Calculated properties

Formula	Space group	Case	Method	Remark	Result	measured
FeCa2TeO6	No. 225	-	PBEsol	-	formation energy per atom -1.91 eV atom⁻¹	-
HfKCsF6	No. 156	-2.4% biaxial strain in the (0001) plane	HSE06@PBE	-	computed energy gap 9.61 eV	-
D03 triiron silicide	-	-	PBE	-	formation energy per atom -0.32 eV atom⁻¹	formation enthalpy -103 kJ/mol (at 298 K, by metal solution calorimetry)
Ti2NbHfO8	No. 35	-	MACE-MPA-0 (machine-learned potential)	-	atomic volume 11.7 Å3/atom	-
ZrTiO4 (zirconium titanate)	No. 119	+1.6% biaxial strain in the (001) plane, other dimensions held	PBE	-	average distance from each atom to its closest neighbor 2.017 angstrom; shortest center-to-vertex distance in the Zr coordination polyhedron 2.072 angstrom; distance from Zr to its farthest first-shell neighbor 2.185 angstrom	-
ZnPbO2	No. 129	+2% biaxial strain in the (001) plane	PBE+D3(BJ)	without LO-TO splitting	highest optical phonon frequency at Γ 464 1/cm	-
Sn2Cu3Ni3	No. 160	at 5 GPa	PBEsol	-	volume strain εV -2.834 %	-
ZrCu2Al	Fm-3m	on the lattice of ZrCu2Cd	MACE-MPA-0 (machine-learned potential)	-	compression modulus 91 GPa	-
ZrBaO2Se	No. 123	-	LDA	-	atomic volume 18.8 Å3/atom	-
W2S3Se	P-3m1	P-3m1 order with 5% unlike pairs	LDA (VWN)	-	computed energy gap 0.61 eV	-
In2SeS	No. 160	+1.5% biaxial strain in the (0001) plane	optB88-vdW	-	energy relative to the unstrained structure 2.950 meV/atom; mean in-plane stress (negative in compression) 1.033 GPa	-
BaSrTi2O6	Fm-3m	-	PBEsol	-	atomic volume 12.3 Å3/atom	-
CdMgTe2	No. 115	-	MACE-MPA-0 (machine-learned potential)	-	atomic volume 35.7 Å3/atom	-
PdBr2 (palladium dibromide)	-	freestanding sheet, on the lattice of NiBr2	PBEsol	-	DOS within ~0.2 eV of EF 1.631 states/eV per atom	-
wurtzite beryllium selenide	No. 186	+1.5% biaxial strain in the (0001) plane	r2SCAN	-	energy relative to the unstrained structure 4.302 meV/atom; mean in-plane stress (negative in compression) 2.792 GPa	-
BiMnSbTe4	-	freestanding sheet	SevenNet-l3i5 (machine-learned potential)	-	formation energy per atom -0.15 eV atom⁻¹	-
TiPbCSn	No. 156	-	r2SCAN	-	magnetization M 0.32 Bohr magnetons per atom	-
La2Cl3I3	No. 38	-	r2SCAN+D4	-	one-third of the trace of the high-frequency dielectric tensor 4.683	-
ZnMgO2	No. 156	at 2.5 GPa	HSE06@PBE	-	computed lowest direct bandgap 3.656 eV	ZnMgO2 (alloy, P63mc): band gap 4.5 eV (film)
SnSi4Ge5	Cm	-	LAK	doubtful: it includes the strain energy of another functional's geometry	formation energy per atom 0.08 eV atom⁻¹	-
Sr2HfSnO6	P4/mbm	-	HSE06@PBE	-	computed lowest direct bandgap 4.309 eV	-
RuCdPSb	No. 160	-	r2SCAN	doubtful: it includes the strain energy of another functional's geometry	formation energy per atom 0.05 eV atom⁻¹	-
SrPbSn2O6	P4/mmm	-	PBE	-	cell parameter a 4.116 angstrom; unit-cell parameter c 8.233 angstrom; calculated density 7.479 g/cm3; average distance from each atom to its closest neighbor 2.225 angstrom	-
fluorite-type cobalt disilicide	No. 225	+3% uniaxial strain along [111]	GFN1-xTB (tight binding)	-	frequency of the lowest Γ-point optical mode (negative values denote imaginary frequencies) 294.1 1/cm	-
AlGaScN3	No. 44	-	PBEsol	-	CBM effective mass 0.48 m_e	-
Mo2W2Ta	No. 139	-	PBE	-	formation energy per atom -0.08 eV atom⁻¹	-
Sn2NiCu5	No. 38	at 10 GPa	SCAN	-	total DOS at the Fermi energy 0.355 states/eV per atom	-
Cd2STe	No. 8	+2% biaxial strain in the (010) plane	r2SCAN	-	cell parameter a 29.39 angstrom; b 4.322 angstrom; unit-cell parameter c 7.756 angstrom; calculated density 5.204 g/cm3; average distance from each atom to its closest neighbor 2.641 angstrom; shortest center-to-vertex distance in the Cd coordination polyhedron 2.555 angstrom	-
L12 AuPd3	No. 221	-	PET-OMat-S (machine-learned potential)	-	atomic volume 15.9 Å3/atom	-
AlIn5Pt3	No. 156	-1.5% uniaxial strain along [0001], other dimensions held	MACE-MPA-0 (machine-learned potential)	-	energy relative to the unstrained structure 1.938 meV/atom; uniaxial stress (+ tensile, − compressive) -1.922 GPa	-
WTa2Si6	No. 21	-	PET-OMat-S (machine-learned potential)	-	polycrystalline shear modulus in the Voigt-Reuss-Hill approximation 135.5 GPa; aggregate Young's modulus Y (VRH) 329.9 GPa	-
Zn6S4SeTe	No. 156	-	AM05	-	formation energy per atom -0.64 eV atom⁻¹	-